{"compound": "C15 CaAl2", "measured": "formation enthalpy = -100 kJ/mol", "method": "rSCAN", "remark": "doubtful: it includes the strain energy of another functional's geometry", "formation energy [eV per atom]": -0.38}
{"compound": "Sc3AlO6", "space_group": "Pm", "method": "DFT (PBEsol)", "formation energy [eV per atom]": -3.28}
{"compound": "TaNS", "space_group": "P21/c", "method": "MS2", "remark": "doubtful: it includes the strain energy of another functional's geometry", "formation energy [eV per atom]": -0.89}
{"compound": "PbSnO3", "space_group": "C2/m", "method": "rSCAN", "remark": "doubtful: it includes the strain energy of another functional's geometry", "formation energy [eV per atom]": -1.60}
{"compound": "CrCo2BSi", "space_group": "Cmcm", "method": "DFT (PBE)", "formation energy [eV per atom]": -0.15}
{"compound": "antifluorite Mg2Ge", "space_group": "Fm-3m", "measured": "formation enthalpy = -115 kJ/mol (CaF2 type (C1), 298 K)", "method": "DFT (PBEsol)", "formation energy [eV per atom]": -0.29}
{"compound": "AuB3As3", "space_group": "Pm", "method": "DFT (PBE)", "formation energy [eV per atom]": 0.40}
{"compound": "TiNbAlC", "space_group": "P-6m2", "system": "P-6m2 order with 0% unlike pairs", "method": "optB88-vdW", "formation energy [eV per atom]": -0.69}
{"compound": "Al8P7As", "space_group": "R3", "method": "DFT (PBE)", "formation energy [eV per atom]": -0.45}
{"compound": "PbSi5C6", "space_group": "P3m1", "method": "PET-MAD-S 1.6 (machine-learned potential)", "formation energy [eV per atom]": 0.12}
{"compound": "Ca2FeSbO6", "space_group": "P4/mmm", "method": "DFT (PBE)", "formation energy [eV per atom]": -1.98}
{"compound": "Ta2WSi6", "space_group": "C222", "method": "MACE-MPA-0 (machine-learned potential)", "formation energy [eV per atom]": -0.43}
{"compound": "Zn2SSe", "space_group": "Cm", "method": "PET-OMAD-S (machine-learned potential)", "formation energy [eV per atom]": -0.74}
{"compound": "beta-Si3N4", "space_group": "P63/m", "system": "started as P63/m", "measured": "formation enthalpy = -828 kJ/mol (powder, 298.15 K, fluorine combustion calorimetry)", "method": "PW91", "remark": "doubtful: it includes the strain energy of another functional's geometry", "formation energy [eV per atom]": -1.05}
{"compound": "SiGe", "space_group": "P3m1", "method": "DFT-LDA", "formation energy [eV per atom]": 0.02}
{"compound": "Nb2C", "space_group": "P-3m1", "measured": "Nb2C (phase not stated): formation enthalpy = -190 kJ/mol (298 K)", "method": "DFT (PBE)", "formation energy [eV per atom]": -0.55}